PBEsol run on potassium gadolinium telluride KGdTe4 in P4/nbm, #125 finished: volume = 33 Å³ per atom; vs measured: volume 33.85 Å³/atom (diffraction)
PBEsol run on Ti5CuAl4 in P4/mmm finished: density of states within about 0.2 eV of the Fermi level = 0.890 states/eV per atom, shear modulus (Hill average) = 70.40 GPa, Young's modulus (Hill average) = 177.6 GPa, elastic constant C11 = 202.9 GPa, elastic constant C12 = 71.01 GPa, elastic constant C13 = 97.59 GPa
r2SCAN+D3(BJ)-ATM run on SrMg4La in F-43m, neutral Mg interstitial, 24-atom cell finished: density of states within about 0.4 eV of the Fermi level = 0.714 states/eV per atom
r²SCAN run on intermetallic SrMg2Ir2(100) surface in I4/mmm, #139, slab thickness = 8.7 Å finished: work function = 3.6 eV
HSE06 run on intermetallic VRhNiZn(110) surface in P4mm, #99, slab thickness = 7.7 Å (remark: doubtful: it includes the strain energy of another functional's geometry) finished: surface energy = 2.0 J/m²
HSE06 run on TiMo7 in P4/mmm, neutral Ti vacancy, 32-atom cell finished: density of states within about 0.4 eV of the Fermi level = 0.529 states/eV per atom
HSE06 run on Fe2Co3Pt5 in P4/mmm, (110) surface, 7.6 Å film finished: calculated band gap = 0.0 eV
PBEsol run on intermetallic CaLaInGa(110) surface in F-43m, #216, slab thickness = 5.3 Å finished: work function = 3.1 eV
r²SCAN run on intermetallic RuCu4Al2 in I4mm, #107 finished: density of states within about 0.4 eV of the Fermi level = 0.647 states/eV per atom
r2SCAN-L run on intermetallic TaPd2 in Immm, #71 finished: density of states within about 0.2 eV of the Fermi level = 0.583 states/eV per atom, mean Fermi velocity = 5.128 10⁵ m/s
r²SCAN run on cubic perovskite SrFeO3 in Pm-3m finished: density of states within about 0.4 eV of the Fermi level = 0.162 states/eV per atom, spin polarisation near the Fermi level = 11.54 %, shear modulus (Hill average) = 104.3 GPa, Young's modulus (Hill average) = 255.8 GPa, elastic constant C11 = 271.2 GPa, elastic constant C12 = 98.22 GPa
r2SCAN+rVV10+SOC run on HfMoN in P4/nmm, (100) surface, 9.5 Å film finished: surface energy = 3.5 J/m²